Calculated properties

Q: What does r2SCAN give for orthorhombic BaPt₅Si₃ [Cmcm] (spin-unpolarized)?
A: The volume is 17.8 Å³ per atom.

Q: What does PBE give for tetragonal EuIr₄B₄ [P4₂/n]?
A: The volume is 13.1 Å³ per atom.
When it is measured, the volume is 12.84 Å³/atom (diffraction).

Task: estimate the PBE result for gamma-trititanium pentoxide.
Answer: volume 10.8 Å³ per atom
As measured, Ti3O5 (C2/c) has a volume of 10.68 Å³/atom (300 K, diffraction).

Task: estimate the r2SCAN result for tetragonal MgNbAu₂Sn₂ [I4̄2d].
Answer: volume 21.8 Å³ per atom

Task: estimate the r2SCAN+rVV10 result for RbTlBr3 [P4mm].
Answer: volume 37.4 Å³ per atom

Q: What does r2SCAN+U give for tetragonal Co₂ReO₆ [P4₂nm]?
A: The volume is 10.0 Å³ per atom.

Task: estimate the PBE result for tetragonal yttrium tantalate [I4₁/a].
Answer: volume 12.7 Å³ per atom
Measurements on YTaO4 (P2/c) find a volume of 12.21 Å³/atom (diffraction).

Q: What does r2SCAN give for tetragonal Sc₃Zr₂Ru₂Al₃ [P4/mmm] (spin-unpolarized)?
A: The volume is 18.3 Å³ per atom.

Task: estimate the r2SCAN+rVV10 result for monoclinic Na₂Ti₂TeO₈ [C2/m].
Answer: volume 12.7 Å³ per atom

Task: estimate the r2SCAN result for orthorhombic UTaN₃ [Cmcm].
Answer: volume 12.0 Å³ per atom

Task: estimate the r2SCAN result for Fe3Si4As3 [R-3m].
Answer: volume 13.4 Å³ per atom

Q: What does r2SCAN give for hexagonal LaAuGe [P6₃mc]?
A: The volume is 23.9 Å³ per atom.
Measurements on it find a volume of 23.45 Å³/atom (diffraction).

Task: estimate the r2SCAN result for Sc2OsCd [Fm-3m].
Answer: volume 18.5 Å³ per atom

Task: estimate the PBE result for hexagonal CrMn₆C₃ [P6₃mc].
Answer: volume 9.0 Å³ per atom

Q: What does r2SCAN+rVV10 give for Nb₂CCl₂ MXene [P3̄m1]?
A: The volume is 17.0 Å³ per atom.

Task: estimate the r2SCAN result for monoclinic Li₅CSe₂ [C2/m].
Answer: volume 16.4 Å³ per atom